1. Sc2GeTe [#166]: r2SCAN+rVV10 B_0 74 GPa
2. CuMg2InSe4 [#31]: r²SCAN B_0 54 GPa
3. RbAlO2 [Fd-3m]: r²SCAN B_0 101 GPa
4. ScNiIrSi3 [#139]: r²SCAN B_0 154 GPa
5. Ca11Cu4In9 [Cmmm]: r²SCAN B_0 41 GPa
6. Li2HfWO6 [#146]: GGA-PBEsol B_0 122 GPa
7. CaY2Se2S2 [#62]: r2SCAN+rVV10 B_0 63 GPa
8. Hg2GeTe4 [I-4]: r2SCAN+D4 B_0 31 GPa
9. YMgAg [#189]: r²SCAN B_0 62 GPa
10. MoP2 [#36]: r2SCAN+rVV10 B_0 186 GPa; vs measured: bulk modulus 238 GPa (equation-of-state fit to compression data)
11. La2ThS5 [#62]: r²SCAN B_0 72 GPa
12. Li3Cd2In3 [#71]: r2SCAN+rVV10 B_0 43 GPa
13. La3AgSnS7 [#173]: r2SCAN+rVV10 B_0 64 GPa
14. perovskite CaMnO3 [#62]: r2SCAN+U+rVV10 B_0 198 GPa; vs measured: bulk modulus 173.4 GPa (orthorhombic perovskite, powder, synchrotron XRD in diamond anvil cell)
15. antiperovskite Y3SnC: r2SCAN+rVV10 B_0 89 GPa
16. imiterite (Ag2HgS2): r2SCAN+rVV10 B_0 66 GPa